Calculated properties

rhombohedral Al4NP3 (R3m) | PET-MAD-S 1.6 (machine-learned potential) (remark: without LO-TO splitting) | highest zone-center phonon: 706 cm-1
ZrNbGe2 (Immm) | PBE | volume: 18.2 Å³/atom
monoclinic CdAl4O7 (C2/c), +2.4% uniaxial strain along [100] | PBE0@PBE | calculated smallest direct gap: 5.606 eV
orthorhombic VMo2Si6 (Fmmm), +1.5% biaxial strain in the (100) plane | RPBE | density of states within about 0.2 eV of the Fermi level: 0.360 states/eV per atom
Cd5S4Se (Imm2), +2.4% uniaxial strain along [001], other dimensions held | Stillinger-Weber (force field) | energy relative to the unstrained cell: 4.532 meV/atom | uniaxial stress, positive in tension: 2.371 GPa
trigonal PtSnV2Se8 (P3m1), +2% biaxial strain in the (0001) plane | rev-vdW-DF2 | strain normal to the (0001) plane: -2.253 %
monoclinic ordered In0.5GaAl0.5S3 (Cm) | MACE-MPA-0 (machine-learned potential) | volume: 20.7 Å³/atom
CuInBr4 (C2/m), at 1.5 GPa | PBE+D3(BJ) | volume: 25.2 Å³/atom
monoclinic ZnGaS2Cl (P2/m) | PBE | density: 3.665 g/cm³ | mean distance to the nearest neighbour: 2.408 Å | lattice constant a: 4.148 Å | lattice constant b: 3.515 Å | lattice constant c: 7.414 Å | β of the conventional cell: 100.4 °
cubic NbC, at 4.5 GPa | optB88-vdW | volume: 11.2 Å³/atom [observed: NbC (Fm-3m) at ambient pressure: volume 11.16 Å³/atom (diffraction)]
zinc-blende AlP | PBEsol | volume: 20.4 Å³/atom
trigonal ordered Ge0.25Si0.75O2 (P3m1) | r2SCAN | volume: 17.8 Å³/atom
hexagonal TiO2 (P6_222) | WC | electron effective mass: 1.17 m_e [observed: TiO2 (anatase, I41/amd): electron mass 1 m_e (single crystal)]
monoclinic Au2PdNiSi4 (Pm) | MACE-MPA-0 (machine-learned potential) | lowest optical phonon at the zone centre (negative if imaginary): 29.57 cm⁻¹
tetragonal Ge3Sb5 (P4mm) | PET-MAD-S 1.6 (machine-learned potential) | lowest optical phonon at the zone centre (negative if imaginary): 52.84 cm⁻¹
orthorhombic Ti3MoSi3Ge (Pmm2), +2.4% biaxial strain in the (001) plane, other dimensions held | PBEsol | mean distance to the nearest neighbour: 2.581 Å | shortest distance from Ge to its first shell of neighbours: 2.629 Å | longest distance from Ge to its first shell of neighbours: 2.954 Å
orthorhombic CdSbSnBr (Pmmn), -0.75% uniaxial strain along [010] | r2SCAN | calculated band gap: 0.00 eV
orthorhombic ZrNbSi2 (Pmmm) | PET-OMAD-S (machine-learned potential) | volume: 16.5 Å³/atom
RbMnGaF6 (Imma) | PBE+U | lattice constant a: 7.474 Å | lattice constant b: 7.551 Å | lattice constant c: 10.57 Å
Ba2MnInF9 (P21) | r2SCAN | largest spin moment on one atom: 4.600 μB
rock-salt KCl (Fm-3m) | PBEsol | bulk modulus: 19 GPa [observed: bulk modulus 17.5 GPa (rocksalt, 298 K, isothermal, from compiled compressibilities)]
cubic Tl2InBiF6 (Fm-3m) | PBEsol | volume: 20.7 Å³/atom
trigonal ordered HgS0.5Se0.5 (P3m1) | PBEsol+D3(BJ) | volume: 26.7 Å³/atom
cubic Na8MnP4 (Fd-3m) | PBE | volume: 22.9 Å³/atom
monoclinic HfSnCl8 (P2) | PBE+D3(BJ) | shortest distance from Hf to its first shell of neighbours: 2.317 Å | longest distance from Hf to its first shell of neighbours: 2.651 Å
rhombohedral ordered Sn2.5Ge0.5C2 (R3m) | LAK (remark: doubtful: it includes the strain energy of another functional's geometry) | formation energy: 0.87 eV/atom
pyrochlore Lu2Ti2O7 (Fd-3m), at 2 GPa | PBEsol (remark: doubtful) | hole mass (harmonic mean over directions): 1.149 m_e
orthorhombic InGa2N2Sb (Imm2), +2% biaxial strain in the (001) plane, other dimensions held | PBEsol (remark: doubtful) | energy relative to the unstrained cell: 7.908 meV/atom
orthorhombic ordered Mg0.25Zn0.75Te (Pmm2) | LAK | electron effective mass: 0.14 m_e
trigonal TiSn2S6 (P-3m1), on the lattice of TiSn2Se6 | PBE+D3(BJ) | mean distance to the nearest neighbour: 2.571 Å | mean distance from the S site to its 3 nearest neighbours: 2.571 Å
tetragonal MoGeSi (I4mm), +2.4% biaxial strain in the (001) plane | LDA (remark: doubtful: the average over energy may be far from the value at the Fermi level itself, and can even change the other way) | density of states within about 0.2 eV of the Fermi level: 0.109 states/eV per atom
tetragonal Li2PbTa2O7 (I4/mmm) | PBE | volume: 12.2 Å³/atom